Within LDA, Nb3Br8 (R-3m) (-1% biaxial strain in the (0001) plane) (remark: doubtful: the gap is so narrow that the bands may be crossed or inverted) is found to have a calculated VBM–CBM gap of 0.0 eV. Experiment gives unstrained Nb3Br8 (layer-dimerized low-temperature phase, R-3m) an optical gap of 0.37 eV (single crystal, FTIR transmission spectroscopy).
Au2 Cd1 Pr1 (Fm-3m) (ε_biax = +2.25% in the (001) plane) was studied in PBEsol (remark: not the ground state), where its net magnetic moment μ equals 0.6 μB/atom.
Al1 Ga1 P2 (P3m1) was studied in LDA, where its average volume per atom equals 20 Å³ per atom.
Ge1 O8 Ti1 Zr2 (Cm) (ε_biax = +2% in the (100) plane) was studied in PBEsol, where its E_strain equals 6.264 meV/atom and its average in-plane stress (tensile positive) equals 3.822 GPa.
Within PBEsol, B2 ScAg is found to have a bulk elastic modulus of 92 GPa.
Within PBEsol, Ge1 Pt1 Zr1 (F-43m) is found to have an average volume per atom of 19 Å³ per atom. Measurements on Ge1 Pt1 Zr1 (Pnma) find a volume of 16.91 Å³/atom (295 K, diffraction).
Ba1 O6 Pb1 Sn2 (I-42m) (ε_biax = -3% in the (001) plane) was studied in SevenNet-0 (machine-learned potential), where its average volume per atom equals 14 Å³ per atom.
Within LDA, Mg1 O1 S1 Sr1 (R3m) (under an applied pressure of 16 GPa) is found to have a calculated VBM–CBM gap of 2.2 eV.